Calculated properties

1. fluorite-type AuIn2: DFT (PBEsol) cell volume per atom 23 Å³ per atom [expt.: volume = 22.91 Å³/atom (diffraction)]
2. orthorhombic MnCoF4 [Cmm2, #35], [010] axis strained uniaxially by +1.6%: MACE-MPA-0 (machine-learned potential) cell volume per atom 13 Å³ per atom